Calculated properties

- Nb₂Se₈VW (Pmm2): HSE06+D3(BJ) computed bandgap energy 0.0 eV
- PbGe3Si14C2 (Pm), +1% biaxial strain in the (100) plane: DFT (PBEsol) computed bandgap energy 0.0 eV
- FeB-type titanium monosilicide, +6.75% shear, axes [001] and [010]: HSE06 hybrid DFT computed bandgap energy 0.0 eV; vs lab value: unstrained TiSi (Pnma): band gap 0 eV (metallic, no gap)
- Al₂Se₃ (aluminum selenide) (Pna2₁), uniaxial [100] strain of +1.6%: TPSSh computed bandgap energy 1.8 eV; vs lab value: unstrained Al2Se3 (α): band gap 3.1 eV
- Ag3VO4 (I-42m): r2SCAN meta-GGA computed bandgap energy 0.9 eV
- CsF₆Pt (R3̄m): v2-sregTM computed bandgap energy 0.0 eV
- Al₅Ni₄Ta (P4/mmm), (001) biaxial strain, ε∥ = +1.5%, ε⊥ = 0: rMS-RPBEl computed bandgap energy 0.0 eV
- As₄SSc₅ (I4/mmm): HSE06 hybrid DFT computed bandgap energy 0.0 eV
- S₇Sn₄Te (P3m1), under biaxial strain of +1.5% in the (0001) plane: evGW0@r2SCAN computed bandgap energy 1.8 eV
- BiGaSn (I4mm), (100) biaxial strain, ε∥ = +1%, ε⊥ = 0: HSE06 hybrid DFT computed bandgap energy 0.0 eV
- GeI₃ (R3̄): HSE06+D3 computed bandgap energy 2.9 eV
- Al₂GaN₆Sc₃ (Cm): BLYP computed bandgap energy 2.4 eV
- Ag₄SrZn (P6̄m2), under biaxial strain of +2% in the (0001) plane: HISS computed bandgap energy 0.0 eV
- ZrMo2O8 (P-3m1), +2% uniaxial strain along [11-20], other dimensions held: HSE06 hybrid DFT computed bandgap energy 4.5 eV
- Ru2CoNi2Al3 (R3m), +3% uniaxial strain along [1-100]: HSEsol computed bandgap energy 0.0 eV
- GaHNaSb (P6₃mc): DSH computed bandgap energy 1.8 eV
- AlCoLa₃S₇ (P6₃), FM spin arrangement: HSE06 hybrid DFT computed bandgap energy 2.1 eV
- Mn3FePt2 (P4/mmm): PBEsol+DMFT computed bandgap energy 0.0 eV
- Al₁₂CoNi (P1̄), uniaxial [001] strain of +2.4%: LAK computed bandgap energy 0.0 eV
- Ni₇Zn (Fm3̄m): r2SCAN meta-GGA computed bandgap energy 0.0 eV
- VTa2SiC4 (R3m), on the lattice of ZrTa2SiC4: r2SCAN meta-GGA computed bandgap energy 0.0 eV
- Ti3SiGe (Cmcm): r2SCAN meta-GGA computed bandgap energy 0.0 eV
- tetragonal lanthanum vanadate: DFT (PBEsol) computed bandgap energy 3.0 eV; vs lab value: LaVO4 (monoclinic monazite, P21/c): band gap 3.5 eV (powder)
- Cd3Hg2ZnTe6 (Cm): PBEsol0 computed bandgap energy 1.4 eV